HSE06 gives a sheet of WSeTe (space group P63mc) (3 layers) (remark: doubtful) a CBM depth below vacuum of 5.08 eV.
PBE+D3(BJ) gives a free-standing 2D crystal of monoclinic indium monoselenide (3 monolayers) a CBM depth below vacuum of 4.13 eV. As measured, InSe (layered, R3m) has an electron affinity of 4.45 eV (few layers).
HSE06@PBE predicts that a (10-11)-oriented surface of GaAlO3 (space group R-3, rhombohedral) (12.1 Å thick film) has a CBM depth below vacuum of 3.89 eV.
HSE06@PBE predicts that a (110)-oriented surface of aluminum nitride (AlN) (space group F-43m, cubic) (6.2 Å thick film) has a CBM depth below vacuum of 2.86 eV. Measurements on AlN (P63mc) find an electron affinity of 1.9 eV.
PBEsol gives a (100)-oriented film of InGaAlAs3 (film thickness ca. 8 Å, Miller indices {100} referred to the underlying tetragonal lattice) a CBM depth below vacuum of 4.10 eV.
PBEsol predicts that a (001)-oriented surface of α-cristobalite germania (space group P41212, tetragonal) (5.5 Å thick film) has a CBM depth below vacuum of 6.04 eV.
PBEsol predicts that a (11-20)-oriented surface of geikielite (magnesium metatitanate) (space group R-3, rhombohedral) (10.2 Å thick film) has a CBM depth below vacuum of 3.84 eV.
LDA gives the (110) surface of γ-CuBr (space group F-43m) (4.0 Å film) a CBM depth below vacuum of 2.83 eV.